Simulation summary

r2SCAN gives Ca$_2$Al$_3$C$_4$ (C2/m) a bulk modulus of 112 GPa.
r²SCAN+rVV10 gives Sn3Ta2O6 (P63/mcm) a volume of 16.6 Å³/atom.
r2SCAN predicts that Si$_{17}$C$_{18}$ (Cm) has a theoretical band gap of 2.20 eV.
r2SCAN predicts that Zn$_2$AuAlTe$_4$ (I$\bar{4}$2m) has a theoretical band gap of 1.24 eV.
r2SCAN predicts that Hf$_4$Ru$_7$As$_6$ (P2$_1$/m) has a magnetic moment of 0.00 μB/atom.
fully quasi-harmonic phonons in HSE06 (with r²SCAN's k-mesh correction) gives SrLa$_2$O$_4$ (Fd$\bar{3}$m) a mean linear thermal expansion at 300 K in the full quasi-harmonic approximation by HSE06 of 8.0 10⁻⁶/K.
r2SCAN gives a (010) slab of brownmillerite-type Sr$_2$Fe$_2$O$_5$ (Ima2) (remark: perhaps lowered by a distortion) a surface energy of 1.15 J/m2.
HSE06 gives Ag$_2$Ti$_2$VO$_6$(PO$_4$) (P2$_1$) a theoretical band gap of 3.13 eV.
r2SCAN predicts that rocksalt NaF (Fm$\bar{3}$m) has a volume of 12.1 Å³/atom. In the lab, it shows a volume of 12.44 Å³/atom (303 K, diffraction).
r2SCAN predicts that Mg$_2$Ta$_2$V$_2$O$_9$ (P$\bar{3}$c1) has a volume of 10.9 Å³/atom.
r²SCAN's bands fitted to HSE06's (with spin-orbit coupling) predicts that Bi$_3$ScS$_6$ (R$\bar{3}$) has a band gap of the bands used, in HSE06 with spin-orbit coupling of 1.78 eV.
r2SCAN gives Cd2Ge2AsP3 (C2) a formation energy of -0.16 eV/atom.
Boltzmann equation in r²SCAN predicts that Mn$_2$GaGe$_2$N$_5$ (C222) (temperature: 300) (remark: without scattering by spins) has a mean lattice thermal conductivity in r2SCAN at 300 K of 43.8 W/(m K), a lattice thermal conductivity in its worst direction at 300 K by the Boltzmann equation in r2SCAN of 40.33 W/(m K) and a ratio of the best direction's lattice thermal conductivity to the worst's at 300 K by the Boltzmann equation in r2SCAN of 1.14.
Boltzmann equation in PET-MAD, on a structure that the potential relaxed and DFT didn't gives Cs3RbHf2O6 (Ama2) (temperature: 300) a share of the lattice thermal conductivity that is tunnelling between modes at 300 K by the Boltzmann equation in a learned potential of 34.00 %, a share of the heat-carrying phonons' scattering that is by four-phonon collisions at 300 K by the Boltzmann equation in a learned potential of 17.0 %, a free path beyond which half of the heat is carried at 300 K by the Boltzmann equation in a learned potential of 2.4 nm, a lattice thermal conductivity along a at 300 K by the Boltzmann equation in a learned potential of 1.72 W/(m K), a lattice thermal conductivity along b at 300 K by the Boltzmann equation in a learned potential of 0.63 W/(m K) and a lattice thermal conductivity along c at 300 K by the Boltzmann equation in a learned potential of 0.58 W/(m K).
Boltzmann equation in r²SCAN predicts that ordered BeGe$_{0.4}$Si$_{0.6}$N$_2$ (P$\bar{4}$m2) (temperature: 300) has a mean lattice thermal conductivity in r2SCAN at 300 K of 131.3 W/(m K), a lattice thermal conductivity in its worst direction at 300 K by the Boltzmann equation in r2SCAN of 39.50 W/(m K), a ratio of the best direction's lattice thermal conductivity to the worst's at 300 K by the Boltzmann equation in r2SCAN of 4.48 and a mean width of the phonons, as a share of their frequency, at 300 K by the Boltzmann equation in r2SCAN of 0.20 %.
r2SCAN predicts that KTaO3 (Pm-3m) has an electronic permittivity by r2SCAN of 4.91. Measurements on KTaO3 (Pm-3m) find an electronic permittivity of 4.592.
r2SCAN predicts that MgPd$_2$Tl (Fm$\bar{3}$m) has a formation energy of -0.45 eV/atom.
HSE06 gives ZnGe$_2$O$_5$ (Pmma) a formation energy of -1.63 eV/atom.
r2SCAN predicts that Ti3Mo4C7 (R-3m) has a density of 7.19 g/cm³, an energy above competing phases of 25 meV/atom, a cohesive energy of 6.96 eV/atom and a states at Fermi level of 0.19 per eV per atom.
r²SCAN+rVV10 gives CuHg$_2$GaTe$_4$ (I$\bar{4}$2m) a density of 7.08 g/cm³, an energy above competing phases of 13 meV/atom and a cohesive energy of 2.56 eV/atom.
Boltzmann equation in r²SCAN+rVV10 gives Cu2Ga4Te7 (C2) (temperature: 300) a mean lattice thermal conductivity at 300 K by the Boltzmann equation in r2SCAN of 6.17 W/(m K), a lattice thermal conductivity in its worst direction at 300 K by the Boltzmann equation in r2SCAN of 5.71 W/(m K), a ratio of the best direction's lattice thermal conductivity to the worst's at 300 K by the Boltzmann equation in r2SCAN of 1.18, a mean width of the phonons, as a share of their frequency, at 300 K by the Boltzmann equation in r2SCAN of 0.91 % and a share of the lattice thermal conductivity that is tunnelling between modes at 300 K by the Boltzmann equation in r2SCAN of 1.36 %.
r2SCAN gives VCr$_2$MnAl (R3m) a largest atomic moment of 2.76 μB and a magnetisation of 0.00 T.
r2SCAN predicts that 2H-CuAlO$_2$ has a lattice thermal conductivity in its best direction at 300 K by the Boltzmann equation in r2SCAN of 79.10 W/(m K).
r2SCAN predicts that a (110) slab of zincblende MnS has a surface energy of 0.65 J/m2.
r²SCAN+rVV10 gives Rb$_2$MgGeTe$_4$ (C2) a volume of 38.3 Å³/atom.
G₀W₀@r²SCAN (with r²SCAN's spin-orbit coupling added) gives Ba2Sn (Fm-3m) a theoretical least direct gap by G0W0 with spin-orbit coupling of 0.63 eV and a theoretical excess of the least direct gap over the band gap by G0W0 with spin-orbit coupling of 0.00 eV.
r²SCAN+rVV10 predicts that the (001) surface of Tl2SrTe2 (P4/nmm) has a surface energy of 0.30 J/m2.
Boltzmann equation in PET-OMat, on a structure that the potential relaxed and DFT didn't predicts that Ta2VO6 (P42/mnm) (temperature: 300) has a share of the lattice thermal conductivity that is tunnelling between modes at 300 K by the Boltzmann equation in a learned potential of 5.00 %, a share of the heat-carrying phonons' scattering that is by four-phonon collisions at 300 K by the Boltzmann equation in a learned potential of 8.0 %, a free path beyond which half of the heat is carried at 300 K by the Boltzmann equation in a learned potential of 36.5 nm, a lattice thermal conductivity along a at 300 K by the Boltzmann equation in a learned potential of 9.26 W/(m K), a lattice thermal conductivity along b at 300 K by the Boltzmann equation in a learned potential of 9.26 W/(m K) and a lattice thermal conductivity along c at 300 K by the Boltzmann equation in a learned potential of 7.29 W/(m K).
Boltzmann equation in the hybrid HSE06 predicts that Be2Ge5N8 (C2/m) has a share of the lattice thermal conductivity that is tunnelling between modes at 300 K by the Boltzmann equation in HSE06 of 0.53 %, a ratio of the best direction's lattice thermal conductivity to the worst's at 300 K by the Boltzmann equation in HSE06 of 1.50, a lattice thermal conductivity in its worst direction at 300 K by the Boltzmann equation in HSE06 of 43.46 W/(m K), a mean width of the phonons, as a share of their frequency, at 300 K by the Boltzmann equation in HSE06 of 0.30 % and a mean lattice thermal conductivity in HSE06 at 300 K of 55.2 W/(m K).
r2SCAN predicts that a (100) slab of CuSi$_2$BAs$_4$ (I$\bar{4}$) has a surface energy of 1.06 J/m2.
r²SCAN+rVV10 gives ordered Ga$_{0.5}$Al$_{0.5}$N (Pmn2$_1$) a formation energy of -1.19 eV/atom.
rev-vdW-DF2 predicts that SrO2 (I4/mmm) has a theoretical least direct gap of 3.02 eV.